Simulation summary

When MnFeCo₃Ni₃ (P4mm, no. 99) (+1% strain applied along the [110] axis) is calculated with MEAM (force field), the volume is 11.3 A^3/atom. We ran vdW-DF-C09 on CaCuAlSb₂ (P3m1, no. 156) (+0.75% (0001) biaxial strain) and found that its volume is 25.8 A^3/atom. When Ta4WN4Cl4 (P3m1) (at 4 GPa) is calculated with rev-vdW-DF2, the volume is 16.0 A^3/atom. We ran DFT-PBE on zinc tin nitride (R3m, no. 160) and found that its volume is 14.1 A^3/atom. We ran CHGNet 0.3.0 (machine-learned potential) on K₂MgCrF₆ (I4/mmm, no. 139) (pressurized to 2.5 GPa) and found that its volume is 13.8 A^3/atom. When NbPI (P-6m2, no. 187) (+1% (0001) biaxial strain) is calculated with PBE+D3(BJ), the volume is 21.7 A^3/atom. We ran DFT-PBE on Nb₂TiRe (P2/m, no. 10) (+1.2% (001) biaxial strain) and found that its volume is 16.9 A^3/atom. We ran EAM (force field) on TaW₆ (Fmmm, no. 69) (-2% (010) biaxial strain) and found that its volume is 15.7 A^3/atom. Experimentally, Au (Fm-3m) has a volume of 16.96 Å³/atom (diffraction). When Au (Im-3m) is calculated with DFT-r2SCAN, the volume is 17.9 A^3/atom. We ran DFT-PBEsol on AuCu₂I₃ (P3m1, no. 156) (-2.4% strain applied along the [11-20] axis) and found that its volume is 28.4 A^3/atom. When PtPdSn₂ (P-3m1, no. 164) is calculated with DFT-PBE, the volume is 20.8 A^3/atom. Experiment gives unstrained Ir2ZnB2 (I4/mmm) a volume of 11.08 Å³/atom (diffraction). We ran PET-OMAD-S+D3(BJ) (machine-learned potential) on Ir₂ZnB₂ (I4/mmm, no. 139) (-2.4% (001) biaxial strain) and found that its volume is 10.5 A^3/atom.